First-principles data

Compound & Symmetry & Case & lab value & Theory & Remark & Result \\
\hline
SrTa2V2O11 & Cm & - & - & a switching path (energies and Berry phases in r2SCAN) & - & intrinsic coercive electric field E$_c$ 18.8 MV/cm \\
ordered K$_{0.5}$Na$_{0.5}$H & #166 & - & - & r2SCAN+rVV10 & - & cell volume per atom 17.7 Å^3/atom \\
KCuSe & P63/mmc & - & - & HSE06, on the structure from r2SCAN+rVV10 & - & HSE06 electronic dielectric constant 5.25 \\
Pr$_4$O$_4$Se$_3$ & #38 & - & band gap = 1.87 eV (diffuse reflectance) & DFT-HSE06 & 4f levels left out & calculated lowest direct bandgap 2.28 eV \\
La$_3$Ac$_3$B$_2$N$_7$ & #8 & - & - & r2SCAN+rVV10 & - & majority-minus-minority spin polarisation of the current 0.0 %; rms group velocity of electrons at the Fermi energy 4.93 10⁵ m/s; ħω_p (minimum over directions) 1.08 eV; ρ × λ 82.9 10⁻¹⁶ Ω m²; (ρλ)_min (best transport axis) 44.6 10⁻¹⁶ Ω m²; ρλ along the worst axis 198.7 10⁻¹⁶ Ω m² \\
ThIn & #63 & - & - & DFT-r2SCAN & - & D$_{calc}$ 9.49 g/cm^3; signed distance to the hull of all other phases (positive above) 24 meV/atom; energy of cohesion 4.56 eV atom⁻¹; electronic density of states at the Fermi level N(E$_F$) 0.84 per eV per atom \\
IrAsSe & P213 & - & - & DFT-r2SCAN & - & E$_{form}$ -0.61 eV atom⁻¹ \\
BaCuTeF & #11 & - & - & DFT-r2SCAN & - & cell volume per atom 23.0 Å^3/atom \\
K$_6$HgSe$_4$ & #186 & - & - & r2SCAN+rVV10, harmonic & - & RMS displacement of K along one axis at 298 K (r2SCAN) 0.171 Å \\
ordered Ba$_{1.5}$Sr$_{0.5}$Pd & #164 & wavelength: 633, thickness: 200 & - & DFT-PBEsol & - & minimum ħω_p over polarizations 1.77 eV; middle principal plasma frequency normalised by the highest 1; R(633 nm) 48 %; −ε′/ε″ (633 nm) 0.22; lightness L* 74; a* -2 \\
Cu2ZnI2Cl4 & P2 & - & - & r2SCAN+rVV10 & - & calculated Kane energy E$_P$ of the lowest direct interband transition 1.28 eV \\
Ho(IO3)3 & P21/c & - & Ho(IO3)3 (phase not stated): formation enthalpy = -330 kcal/mol (298 K) & r2SCAN+D4 & - & E$_{form}$ -1.04 eV atom⁻¹ \\